Computed values

Q: What does GGA-PBEsol give for β-gallium sesquioxide (C2/m, No. 12)?
A: The G$_H$ is 72.68 GPa, the polycrystalline Young's modulus (Hill) is 190.7 GPa, the VRH Poisson's ratio is 0.312, the longitudinal sound velocity v$_l$ (polycrystalline) is 6.726 km/s and the transverse acoustic velocity v$_T$ in polycrystalline form is 3.514 km/s.
As measured, Ga2O3 (C2/m) has a shear modulus of 88 GPa (β, single crystal), a Young's modulus of 228 GPa (β, 298 K, Voigt average of measured single-crystal stiffnesses) and a Poisson's ratio of 0.31 (single crystal, resonant ultrasound spectroscopy).

Task: estimate the GGA-PBEsol result for HfK$_2$F$_4$Cl$_2$ (C2/m, No. 12).
Answer: G$_H$ 10.28 GPa, polycrystalline Young's modulus (Hill) 25.73 GPa, VRH Poisson's ratio 0.251, longitudinal sound velocity v$_l$ (polycrystalline) 2.917 km/s, transverse acoustic velocity v$_T$ in polycrystalline form 1.682 km/s and Debye temperature from elastic constants 203.2 K

Q: What does PET-MAD-S 1.6 (machine-learned potential) give for ordered Cd$_{0.25}$Zn$_{0.75}$Se$_{0.25}$Te$_{0.75}$ (Amm2, No. 38)?
A: The G$_H$ is 20.90 GPa, the polycrystalline Young's modulus (Hill) is 54.43 GPa, the VRH Poisson's ratio is 0.302, the longitudinal sound velocity v$_l$ (polycrystalline) is 3.634 km/s, the transverse acoustic velocity v$_T$ in polycrystalline form is 1.935 km/s and the Debye temperature from elastic constants is 210.3 K.

Task: estimate the PET-OMat-S (machine-learned potential) result for FeLu$_3$Sb (Pm-3m, No. 221).
Answer: G$_H$ 26.42 GPa, polycrystalline Young's modulus (Hill) 68.28 GPa, VRH Poisson's ratio 0.292, longitudinal sound velocity v$_l$ (polycrystalline) 3.106 km/s, transverse acoustic velocity v$_T$ in polycrystalline form 1.683 km/s and Debye temperature from elastic constants 191.2 K

Task: estimate the PET-MAD-S 1.6 (machine-learned potential) result for PdV$_2$ (Fmmm, No. 69) (remark: doubtful: it relaxed to a cell whose proportions differ from the given one's by over 8%).
Answer: G$_H$ 50.56 GPa, polycrystalline Young's modulus (Hill) 138.4 GPa, VRH Poisson's ratio 0.369, longitudinal sound velocity v$_l$ (polycrystalline) 5.381 km/s, transverse acoustic velocity v$_T$ in polycrystalline form 2.454 km/s and Debye temperature from elastic constants 343.9 K

Task: estimate the PET-OMat-S (machine-learned potential) result for Nb$_3$ZrC$_3$ (R3m, No. 160) (remark: doubtful: the cell is unstable against strain in DFT).
Answer: G$_H$ 81.15 GPa, polycrystalline Young's modulus (Hill) 215.5 GPa, elastic stiffness constant C$_{11}$ 373.9 GPa, elastic stiffness constant C$_{12}$ 120.7 GPa, elastic stiffness constant C$_{13}$ 134.2 GPa and elastic stiffness constant C$_{33}$ 352.2 GPa

Task: estimate the PET-OMAD-S (machine-learned potential) result for Pd$_4$TaW (P4/mmm, No. 123).
Answer: G$_H$ 86.81 GPa, polycrystalline Young's modulus (Hill) 230.0 GPa, elastic stiffness constant C$_{11}$ 351.9 GPa, elastic stiffness constant C$_{12}$ 124.9 GPa, elastic stiffness constant C$_{13}$ 174.7 GPa and elastic stiffness constant C$_{33}$ 317.1 GPa

Task: estimate the PET-OMAD-S (machine-learned potential) result for Ag$_2$TlNaTe$_2$ (P-3m1, No. 164).
Answer: G$_H$ 14.58 GPa, polycrystalline Young's modulus (Hill) 38.01 GPa, elastic stiffness constant C$_{11}$ 85.26 GPa, elastic stiffness constant C$_{12}$ 46.56 GPa, elastic stiffness constant C$_{13}$ 19.32 GPa and elastic stiffness constant C$_{33}$ 24.49 GPa

Q: What does MACE-MPA-0 (machine-learned potential) give for W$_3$Ta$_4$ (I4/mmm, No. 139)?
A: The G$_H$ is 88.03 GPa, the polycrystalline Young's modulus (Hill) is 238.9 GPa, the elastic stiffness constant C$_{11}$ is 439.5 GPa, the elastic stiffness constant C$_{12}$ is 197.8 GPa, the elastic stiffness constant C$_{13}$ is 198.9 GPa and the elastic stiffness constant C$_{33}$ is 437.1 GPa.

Q: What does PET-OMat-S (machine-learned potential) give for ordered LaP$_{0.5}$Sb$_{0.5}$ (P4/mmm, No. 123)?
A: The G$_H$ is 32.99 GPa, the polycrystalline Young's modulus (Hill) is 83.95 GPa, the elastic stiffness constant C$_{11}$ is 102.7 GPa, the elastic stiffness constant C$_{12}$ is 57.84 GPa, the elastic stiffness constant C$_{13}$ is 22.91 GPa and the elastic stiffness constant C$_{33}$ is 140.6 GPa.

Task: estimate the GGA-PBEsol result for WHg$_2$MgN$_4$ (I-42m, No. 121).
Answer: G$_H$ 30.12 GPa, polycrystalline Young's modulus (Hill) 83.61 GPa, elastic stiffness constant C$_{11}$ 159.3 GPa, elastic stiffness constant C$_{12}$ 103.8 GPa and elastic stiffness constant C$_{13}$ 106.4 GPa

Q: What does GGA-PBEsol give for Al$_2$BeSe$_4$ (I-4, No. 82)?
A: The G$_H$ is 30.92 GPa, the polycrystalline Young's modulus (Hill) is 76.67 GPa, the elastic stiffness constant C$_{11}$ is 74.99 GPa, the elastic stiffness constant C$_{12}$ is 38.95 GPa, the elastic stiffness constant C$_{13}$ is 34.70 GPa and the elastic stiffness constant C$_{33}$ is 75.78 GPa.

Task: estimate the SevenNet-0 (machine-learned potential) result for BeMn3Te4 (P3m1) (remark: not the ground state).
Answer: G$_H$ 10.53 GPa, polycrystalline Young's modulus (Hill) 29.19 GPa, elastic stiffness constant C$_{11}$ 56.96 GPa, elastic stiffness constant C$_{12}$ 34.33 GPa, elastic stiffness constant C$_{13}$ 33.46 GPa and elastic stiffness constant C$_{33}$ 70.69 GPa

Task: estimate the PET-OMAD-S (machine-learned potential) result for HfZr$_2$N (P6$_3$/mmc, No. 194).
Answer: G$_H$ 57.08 GPa, polycrystalline Young's modulus (Hill) 148.2 GPa, elastic stiffness constant C$_{11}$ 231.3 GPa, elastic stiffness constant C$_{12}$ 86.88 GPa, elastic stiffness constant C$_{13}$ 68.56 GPa and elastic stiffness constant C$_{33}$ 196.6 GPa

Q: What does EAM (force field) give for Ni$_5$PdPtFe (P4/mmm, No. 123)?
A: The G$_H$ is 49.16 GPa, the polycrystalline Young's modulus (Hill) is 134.2 GPa, the elastic stiffness constant C$_{11}$ is 228.7 GPa, the elastic stiffness constant C$_{12}$ is 132.7 GPa, the elastic stiffness constant C$_{13}$ is 157.5 GPa and the elastic stiffness constant C$_{33}$ is 165.6 GPa.

Q: What does MACE-MPA-0 (machine-learned potential) give for ordered Cd$_{0.2}$Zn$_{0.8}$S$_{0.2}$Te$_{0.8}$ (I-4, No. 82)?
A: The G$_H$ is 19.70 GPa, the polycrystalline Young's modulus (Hill) is 51.61 GPa, the elastic stiffness constant C$_{11}$ is 66.90 GPa, the elastic stiffness constant C$_{12}$ is 31.37 GPa, the elastic stiffness constant C$_{13}$ is 37.40 GPa and the elastic stiffness constant C$_{33}$ is 60.51 GPa.